First-principles data

Q: What does HSE06+D3 give for AlH2Br in C2/m?
A: The density is 2.087 g/cm³, the mean distance to the nearest neighbour is 1.783 Å, the lattice constant a is 9.996 Å, the lattice constant b is 6.313 Å, the lattice constant c is 6.658 Å and the β of the conventional cell is 124.4 °.

Q: What does DFT (PBEsol) give for orthorhombic VMnCoPt in Pmmm, #47 (remark: doubtful)?
A: The density is 12.32 g/cm³, the mean distance to the nearest neighbour is 2.562 Å, the lattice constant a is 3.595 Å, the lattice constant b is 3.651 Å, the lattice constant c is 3.693 Å and the mean distance from the Pt site to its 12 nearest neighbours is 2.579 Å.

Task: estimate the HSE06 hybrid DFT result for orthorhombic KTlAu2I4 in I222, #23.
Answer: density 5.666 g/cm³, mean distance to the nearest neighbour 2.829 Å, lattice constant a 8.553 Å, lattice constant b 8.645 Å, lattice constant c 9.076 Å and mean distance from the K site to its 8 nearest neighbours 3.841 Å

Q: What does DFT (PBEsol) give for orthorhombic Y2ScAlN4 in Cmmm, #65?
A: The density is 5.116 g/cm³, the mean distance to the nearest neighbour is 2.222 Å, the lattice constant a is 6.504 Å, the lattice constant b is 9.401 Å, the lattice constant c is 3.246 Å and the mean distance from the Al site to its 6 nearest neighbours is 2.291 Å.

Q: What does DFT (PBEsol) give for orthorhombic AgSbTe2 in Cmmm, #65?
A: The density is 7.539 g/cm³, the mean distance to the nearest neighbour is 2.934 Å, the lattice constant a is 5.975 Å, the lattice constant b is 8.369 Å, the lattice constant c is 4.271 Å and the mean distance from the Ag site to its 6 nearest neighbours is 2.940 Å.
In the lab, AgSbTe2 (Fm-3m) shows a density of 7.12 g/cm³ (composition may be Ag19Sb29Te52).

Task: estimate the r2SCAN meta-GGA result for trigonal NbNi2Rh3Al2 in P3m1, #156.
Answer: density 8.527 g/cm³, mean distance to the nearest neighbour 2.460 Å, lattice constant a 4.054 Å, lattice constant c 7.840 Å and mean distance from the Rh site to its first shell of neighbours 2.657 Å

Task: estimate the r2SCAN meta-GGA result for Pb2In2O5 in Immm.
Answer: density 5.439 g/cm³, mean distance to the nearest neighbour 2.079 Å, lattice constant a 4.023 Å, lattice constant b 6.216 Å, lattice constant c 17.68 Å and mean distance from the In site to its 3 nearest neighbours 1.981 Å

Q: What does HSE06 hybrid DFT give for tetragonal CsNa2AsO4 in I-42m, #121?
A: The density is 3.875 g/cm³, the mean distance to the nearest neighbour is 2.033 Å, the lattice constant a is 5.887 Å and the mean distance from the Na site to its 4 nearest neighbours is 2.401 Å.

Q: What does HSE06 hybrid DFT give for NaLuTe2 in P63/mmc?
A: The density is 5.988 g/cm³, the mean distance to the nearest neighbour is 3.102 Å, the lattice constant a is 4.335 Å, the lattice constant c is 15.45 Å and the mean distance from the Na site to its 6 nearest neighbours is 3.290 Å.

Q: What does DFT (PBEsol) give for tetragonal SrCu2O2 in I4_1/amd, #141 (remark: doubtful)?
A: The density is 5.705 g/cm³ and the lattice constant c is 9.779 Å.
Experimentally, it has a density of 5.54 g/cm³ (single crystal, X-ray density, X-ray diffraction) and a = 5.469, c = 9.826 Å (powder).

Q: What does DFT (PBEsol) give for monoclinic ordered Mo0.5W0.5Al3 in C2/m, #12?
A: The density is 6.137 g/cm³, the mean distance to the nearest neighbour is 2.693 Å, the lattice constant a is 9.036 Å, the lattice constant b is 3.956 Å, the lattice constant c is 7.311 Å and the β of the conventional cell is 113.9 °.

Task: estimate the r2SCAN meta-GGA result for rhombohedral TiBiO3 in R-3c, #167.
Answer: density 8.367 g/cm³, mean distance to the nearest neighbour 2.097 Å, lattice constant a 5.737 Å, lattice constant c 12.74 Å and mean distance from the Bi site to its 6 nearest neighbours 2.563 Å

Q: What does r2SCAN meta-GGA give for tetragonal InGa2AuP4 in P-42m, #111?
A: The density is 5.506 g/cm³, the mean distance to the nearest neighbour is 2.389 Å, the lattice constant a is 5.431 Å, the lattice constant c is 5.882 Å and the mean distance from the Au site to its 4 nearest neighbours is 2.421 Å.

Task: estimate the DFT (PBEsol) result for Sr3PbS4 in P4/mmm.
Answer: density 4.692 g/cm³, mean distance to the nearest neighbour 2.970 Å, lattice constant a 4.212 Å, lattice constant c 11.94 Å and mean distance from the Pb site to its 6 nearest neighbours 2.979 Å

Q: What does r2SCAN meta-GGA give for orthorhombic GaAl2BP4 in Imm2, #44?
A: The density is 2.915 g/cm³, the mean distance to the nearest neighbour is 2.148 Å, the lattice constant a is 3.808 Å, the lattice constant b is 12.43 Å, the lattice constant c is 6.221 Å and the mean distance from the P site to its first shell of neighbours is 2.211 Å.

Task: estimate the DFT (PBEsol) result for InGeBi in Cm.
Answer: density 8.553 g/cm³, mean distance to the nearest neighbour 2.843 Å, lattice constant a 6.532 Å, lattice constant b 5.784 Å, lattice constant c 8.403 Å and β of the conventional cell 104.1 °

Task: estimate the DFT (PBEsol) result for tetragonal Lu2NBi in P4/nmm, #129.
Answer: density 11.21 g/cm³, mean distance to the nearest neighbour 2.422 Å, lattice constant a 4.402 Å, lattice constant c 8.756 Å and mean distance from the Lu site to its first shell of neighbours 2.261 Å

Q: What does r2SCAN meta-GGA give for monoclinic In7P2As3Sb2 in Cm, #8?
A: The density is 5.372 g/cm³, the mean distance to the nearest neighbour is 2.634 Å, the lattice constant a is 31.23 Å, the lattice constant b is 4.368 Å, the lattice constant c is 6.166 Å and the β of the conventional cell is 101.4 °.

Task: estimate the DFT (PBEsol) result for trigonal Cd2EuSb2 in P-3m1, #164.
Answer: density 7.247 g/cm³, mean distance to the nearest neighbour 2.940 Å, lattice constant a 4.701 Å, lattice constant c 7.427 Å and mean distance from the Cd site to its 11 nearest neighbours 3.425 Å
Experimentally, it has a = 4.703, c = 7.727 Å (trigonal layered, CaAl2Si2 type, single crystal, 300 K, single-crystal X-ray diffraction).

Task: estimate the HSE06 hybrid DFT result for tetragonal BaAg2GeSe4 in I-42m, #121.
Answer: density 5.675 g/cm³, mean distance to the nearest neighbour 2.576 Å, lattice constant a 7.158 Å, lattice constant c 8.470 Å and mean distance from the Ge site to its 4 nearest neighbours 2.356 Å
As measured, BaAg2GeSe4 (orthorhombic, I222) has a density of 5.687 g/cm³ (X-ray density).

Task: estimate the r2SCAN meta-GGA result for tetragonal ordered BeSe0.5S0.5 in P-4m2, #115.
Answer: density 3.386 g/cm³, mean distance to the nearest neighbour 2.155 Å, lattice constant a 3.551 Å, lattice constant c 5.019 Å and mean distance from the Be site to its 4 nearest neighbours 2.175 Å

Q: What does r2SCAN meta-GGA give for rhombohedral MnBO3 in R-3c, #167?
A: The density is 4.209 g/cm³, the mean distance to the nearest neighbour is 1.510 Å, the lattice constant a is 4.620 Å, the lattice constant c is 14.57 Å and the mean distance from the Mn site to its 6 nearest neighbours is 2.029 Å.

Q: What does r2SCAN meta-GGA give for orthorhombic NbIr2Co in Ama2, #40?
A: The density is 15.96 g/cm³, the mean distance to the nearest neighbour is 2.614 Å, the lattice constant a is 4.370 Å, the lattice constant b is 9.445 Å, the lattice constant c is 5.408 Å and the mean distance from the Nb site to its 12 nearest neighbours is 2.716 Å.

Task: estimate the r2SCAN meta-GGA result for Hf2MoCd in P4/mmm.
Answer: density 11.89 g/cm³, mean distance to the nearest neighbour 2.897 Å, lattice constant a 3.397 Å, lattice constant c 6.845 Å and mean distance from the Cd site to its 14 nearest neighbours 3.212 Å

Q: What does r2SCAN meta-GGA give for cubic TiRh2Al in Fm-3m, #225?
A: The density is 8.307 g/cm³, the mean distance to the nearest neighbour is 2.631 Å, the lattice constant a is 6.077 Å and the mean distance from the Rh site to its 8 nearest neighbours is 2.631 Å.

Q: What does r2SCAN+D3(BJ) give for orthorhombic SAsF3 in Pnma, #62?
A: The density is 2.691 g/cm³, the mean distance to the nearest neighbour is 1.684 Å, the lattice constant a is 6.256 Å, the lattice constant b is 8.139 Å, the lattice constant c is 7.950 Å and the mean distance from the As site to its first shell of neighbours is 1.962 Å.

Task: estimate the r2SCAN meta-GGA result for hexagonal Ti3Ru2Tl3 in P-62m, #189.
Answer: density 10.97 g/cm³, mean distance to the nearest neighbour 2.757 Å, lattice constant a 7.366 Å, lattice constant c 3.088 Å and mean distance from the Tl site to its 12 nearest neighbours 3.026 Å

Q: What does DFT (PBEsol) give for hexagonal YZn2Ga6 in P6/mmm, #191?
A: The density is 6.542 g/cm³, the mean distance to the nearest neighbour is 2.669 Å, the lattice constant a is 7.823 Å, the lattice constant c is 3.055 Å and the mean distance from the Zn site to its 14 nearest neighbours is 3.006 Å.

Q: What does DFT (PBEsol) give for hexagonal KScTe2 in P6_3/mmc, #194?
A: The density is 4.483 g/cm³, the mean distance to the nearest neighbour is 3.059 Å, the lattice constant a is 4.232 Å, the lattice constant c is 16.20 Å and the mean distance from the K site to its 6 nearest neighbours is 3.452 Å.

Task: estimate the r2SCAN meta-GGA result for orthorhombic TaRh in Cmmm, #65.
Answer: density 14.92 g/cm³, mean distance to the nearest neighbour 2.730 Å, lattice constant a 6.543 Å, lattice constant b 6.774 Å, lattice constant c 2.850 Å and mean distance from the Ta site to its 11 nearest neighbours 2.795 Å

Task: estimate the r2SCAN meta-GGA result for monoclinic GeTa2Se4 in C2/m, #12.
Answer: density 8.255 g/cm³, mean distance to the nearest neighbour 2.649 Å, lattice constant a 14.76 Å, lattice constant b 3.489 Å, lattice constant c 6.283 Å and β of the conventional cell 111.1 °

Task: estimate the DFT (PBEsol) result for tetragonal Co4IrRhSi2 in P-4m2, #115.
Answer: density 10.54 g/cm³, mean distance to the nearest neighbour 2.465 Å, lattice constant a 4.152 Å, lattice constant c 5.363 Å and mean distance from the Co site to its 8 nearest neighbours 2.471 Å